PET-OMat-S (machine-learned potential) run on Ga4Sn (space group C2/m) (remark: doubtful: it relaxed to a cell whose proportions differ from the given one's by over 8%) finished: formation energy = 0.05 eV/atom
rVV10 run on Sn2ZrS2Se4 (space group P-3m1) finished: formation energy = -0.70 eV/atom
rMS-RPBEl run on Mg4ZnSn (space group P4/mmm) finished: formation energy = -0.05 eV/atom
DFT (r2SCAN) run on TaNb2 (space group C2/m) finished: formation energy = 0.00 eV/atom
LAK run on AlSbO4 (space group Cmcm) (remark: doubtful: it includes the strain energy of another functional's geometry) finished: formation energy = -2.15 eV/atom
SevenNet-l3i5 (machine-learned potential) run on SrPbAlTaO6 (space group F-43m) finished: formation energy = -2.64 eV/atom
PET-OMat-S (machine-learned potential) run on Cu4W (space group R-3m) finished: formation energy = 0.20 eV/atom
MS0 run on AlPtCoMn (space group F-43m) finished: formation energy = -0.84 eV/atom
DFT (LDA) run on CsBr3 (space group R-3m) finished: formation energy = -1.44 eV/atom [experiment: CsBr3 (Pnma): formation enthalpy -432.6 kJ/mol, or -1.121 eV/atom (298.15 K, National Bureau of Standards evaluation of measurements)]
DFT-PBEsol run on GaSb2O4Br (space group P4/mmm) finished: formation energy = -1.36 eV/atom
vdW-DF2 run on KLi2As (space group R-3m) finished: formation energy = -0.70 eV/atom
hybrid DFT (HSE06) run on SnAlMo3Nb3 (space group R3) finished: formation energy = -0.24 eV/atom